MgS [R3m]
functional: PET-OMAD-S (machine-learned potential)
volume per atom: 22.5 Å3/atom
observed: MgS (Fm-3m): volume 17.61 Å³/atom (diffraction)

iron cobalt boride (Fe3CoB4) [Imm2, #44], +1% [100] uniaxial strain
functional: DFT (PBE)
longest B–X distance (X = first-shell neighbor): 1.809 Å
average transverse strain: -0.298 %

CuAu-I-type GaSb0.5As0.5, [110], [001] shear strain component = +2.25%
functional: DFT-LDA
strain energy Es: 1.776 meV/atom
shear stress τ: 1.011 GPa

Cu2SeSO8 [Amm2, #38], (001) biaxial strain, ε = -1%
functional: DFT (PBE)
theoretical Eg: 0.47 eV

cubic perovskite lanthanum aluminate, (001) biaxial strain, ε = -0.75%
functional: PET-MAD-S 1.6 (machine-learned potential)
volume per atom: 10.7 Å3/atom
observed: unstrained LaAlO3 (Pm-3m): volume 11.11 Å³/atom (diffraction)

ZrMoSe2Te2 [Pm]
functional: PBE+D3(BJ)
mean distance between the zirconium site and the 6 closest atoms: 2.770 Å

Ga7CCl12 [R-3, #148], under 2 GPa
functional: DFT (PBE)
density of states N(E) averaged over approximately EF ± 0.4 eV: 0.159 states/eV per atom

ordered In0.5Sc0.5N [P3m1, #156], (0001) biaxial strain, ε = +1%
functional: PET-MAD-S 1.6 (machine-learned potential)
strain energy Es: 1.494 meV/atom
average in-plane stress (σxx + σyy)/2 (tensile > 0): 1.518 GPa

lead(II) oxide, sheet, cell parameters taken from SnO
functional: DFT (PBEsol)
remark: doubtful: it relaxed to a cell whose proportions differ from the given one's by over 8%; without LO-TO splitting
maximum zone-center phonon frequency (no LO-TO splitting): 529 1/cm

MnNiAl2 [P4/mmm]
functional: DFT (PBE)
enthalpy of formation: -0.48 eV atom⁻¹

MoAsBr [R3m]
functional: DFT-LDA
remark: without LO-TO splitting
maximum zone-center phonon frequency (no LO-TO splitting): 312 1/cm

MnCo2 intermetallic [P-3m1, #164], uniaxially strained by +2% along [1-100], zero transverse strain
functional: MEAM (force field)
strain energy Es: 3.884 meV/atom
longitudinal stress in uniaxial tension (+) or compression (−): 5.343 GPa